Compound & Space group & System & Theory & Remark & Ionization energy [eV] & observed \\
\hline
BiVO4 & C2 & (100) surface, 9.5 Å film & DFT (PBEsol) & - & 7.36 & - \\
pyrite-type magnesium ditelluride & Pa-3, cubic & (110) facet, 5.0 Å thick layer & HSE06@PBE & - & 5.46 & - \\
yttrium(III) sulfide & Pnma, orthorhombic & (010) facet, 7.7 Å thick layer & rev-vdW-DF2 & - & 6.07 & - \\
Ga5PAs3Sb & Cm, monoclinic & (010) facet, 4.0 Å thick layer & hybrid DFT (HSE06) & - & 5.61 & - \\
strontium iodide & R-3m, rhombohedral & atomically thin sheet, layer number N = 1 & r2SCAN+D3(BJ) & - & 7.22 & - \\
ordered Hg0.5Zn0.5S & Pna2_1, orthorhombic & (010) facet, 7.9 Å thick layer & HISS & - & 6.94 & - \\
ScAlO3 perovskite & Pnma & (100) surface, 5.2 Å film & HISS & - & 7.51 & - \\
actinium oxybromide & P4/nmm, tetragonal & (100) facet, 8.5 Å thick layer & DFT (PBEsol) & - & 5.50 & - \\
Cs2LiIrBr6 & P-3m1 & (11-20) surface, 14.9 Å film & hybrid DFT (HSE06) & - & 6.11 & - \\
ReCsF6 & R-3, rhombohedral & (11-20) facet, 8.0 Å thick layer & DFT (PBEsol) & - & 5.48 & - \\
ZrIn2I6 & R-3, rhombohedral & atomically thin sheet, 4 ML & DFT (r2SCAN) & - & 5.71 & - \\
TiSr2O3F2 & P4/nmm, tetragonal & (100) facet, 5.6 Å thick layer & DFT (PBEsol) & - & 5.55 & - \\
Zn2CaP2 & P-3m1, trigonal & (10-11) facet, 9.2 Å thick layer & DFT (r2SCAN) & - & 5.06 & Zn2CaP2 (P-3m1): ionisation energy 5 eV (powder, photoelectron yield spectroscopy) \\
antimony sulfide & P2_1/c, monoclinic & atomically thin sheet, 2 ML & rVV10 & - & 5.74 & - \\
MnCs2Br6 & - & film, in (111) orientation,, roughly 12 angstroms thick, using the ordered phase's crystallographic axes & DFT (PBEsol) & - & 5.91 & - \\
Pt2SSe3 & Pm & sheet, 1 layer & r2SCAN+rVV10 & doubtful & 6.17 & - \\